Computed values

Calculations on ordered Ta0.5Nb0.5C (P4/mmm, #123) (at the lattice parameters of TaNbN2) with PBE (remark: doubtful) yield a mean Fermi velocity of 8.804 10⁵ m/s.
With PBEsol, we obtain for MnFe2Si (Fm-3m) (remark: doubtful) a shear modulus (Hill average) of 78.98 GPa, a Young's modulus (Hill average) of 215.5 GPa and a Poisson's ratio (Hill average) of 0.364.
With PBEsol, we obtain for CoRhLu2C2 (Pmmm, #47) (under biaxial strain of +0.75% in the (100) plane) a longest distance from Lu to its first shell of neighbours of 2.475 Å and a strain normal to the (100) plane of -0.261 %.
With PBE+U, we obtain for Mn3Fe4CdO12 (C2/m) a net moment of 0.19 μB/atom.
Calculations on ordered Ge0.5Si0.5O2 (Cmmm, #65) (under biaxial strain of +1% in the (001) plane) with PBE+D3(BJ) yield an energy relative to the unstrained cell of 2.056 meV/atom and a mean in-plane stress, positive in tension of 4.136 GPa.
With rSCAN, we obtain for BiSnCuNi (P3m1, #156) (remark: doubtful) a mean Fermi velocity of 8.186 10⁵ m/s.
Calculations on RbCsGe2I6 (Pm, #6) with PET-MAD-S 1.6 (machine-learned potential) yield a volume of 44.5 Å³/atom.
Calculations on hafnium(IV) silicate (F-43m, #216) (-1.2% [111] uniaxial strain) with PBEsol yield a volume of 22.9 Å³/atom. When unstrained HfSiO4 (I41/amd) is measured, the volume is 10.73 Å³/atom (diffraction).
Calculations on BeHgCdTe3 (P3m1, #156) (+0.75% [1-100] uniaxial strain) with MACE-MPA-0 (machine-learned potential) yield a volume of 32.1 Å³/atom.
Calculations on HgCuNa (P-6m2, #187) with RPBE (remark: doubtful: it relaxed to a cell whose proportions differ from the given one's by over 8%) yield a bulk modulus of 38 GPa.
Calculations on AuMn (Pm-3m, #221) (at the lattice parameters of MnZn) with CHGNet 0.3.0 (machine-learned potential) yield an elastic constant C11 of 261.2 GPa, an elastic constant C12 of 272.6 GPa and an elastic constant C44 of 91.08 GPa.
With PBE, we obtain for BaHfPt2 (Amm2) (remark: doubtful: it includes the strain energy of another functional's geometry) an energy of formation of -0.56 eV/atom.
With PET-OMat-S (machine-learned potential), we obtain for VMoH (Cm) a bulk modulus of 207 GPa.
With PBE, we obtain for niobium tetratelluride (P4/mcc, #124) a lattice constant a of 6.614 Å, a lattice constant c of 6.937 Å, a density of 6.603 g/cm³ and a mean distance to the nearest neighbour of 2.903 Å. When it is measured, a = 6.494 Å (powder X-ray diffraction).
Calculations on hexagonal cadmium monosulfide with r²SCAN+D3(BJ) yield an elastic constant C44 of 14.25 GPa, a Poisson's ratio (Hill average) of 0.381, a longitudinal speed of sound in a polycrystal of 4.212 km/s, a transverse speed of sound in a polycrystal of 1.845 km/s and an elastic Debye temperature of 212.1 K. Experiment gives it a C44 of 15.3 GPa (greenockite, single crystal, 298 K, constant electric field), a Poisson's ratio of 0.38 (hexagonal, 293 K, polycrystal average from single-crystal data), a longitudinal speed of sound of 4.25 km/s (single crystal, low temperature, resonant Brillouin scattering), a transverse speed of sound of 1.76 km/s and a Debye temperature of 219 K.
With PET-MAD-S 1.6 (machine-learned potential), we obtain for ordered In0.5Ga0.5Te (I222, #23) (under biaxial strain of -4.5% in the (001) plane) an energy relative to the unstrained cell of 19.88 meV/atom and a mean in-plane stress, positive in tension of -2.357 GPa.
With PBE, we obtain for Ni10ZrBa (P6/mmm, #191) (under biaxial strain of +2% in the (0001) plane) a net moment of 0.28 μB/atom.
With PBE+D3(BJ), we obtain for MoSeTe (P-6m2) (+2.25% uniaxial strain along [1-100]) a calculated band gap of 0.38 eV.
With PBE, we obtain for tetragonal SRO327 (under biaxial strain of -1.5% in the (100) plane) a volume of 13.2 Å³/atom. Measurements on unstrained Sr3Ru2O7 (I4/mmm) find a volume of 12.96 Å³/atom (diffraction).
With r2SCAN, we obtain for nickeline (nickel monoarsenide) (under biaxial strain of +1% in the (10-10) plane) a density of states within about 0.2 eV of the Fermi level of 0.494 states/eV per atom, a mean Fermi velocity of 5.982 10⁵ m/s, an energy relative to the unstrained cell of 1.773 meV/atom and a mean in-plane stress, positive in tension of 1.952 GPa.
With LDA, we obtain for CdCl2-type nickelous chloride (R-3m, #166) (under biaxial strain of +2% in the (0001) plane) a net moment of 0.67 μB/atom.
With HSE06, we obtain for Mg6SSe4Te (P3m1) a calculated smallest direct gap of 2.289 eV.
With optB88-vdW, we obtain for NbHf2Y (Pmm2, #25) (remark: doubtful: it includes the strain energy of another functional's geometry) an energy of formation of 0.20 eV/atom.
Calculations on ZnCdSSe (P3m1, #156) (under biaxial strain of -1.5% in the (0001) plane) with PBEsol+D3(BJ)+U yield an energy relative to the unstrained cell of 3.750 meV/atom and a mean in-plane stress, positive in tension of -1.640 GPa.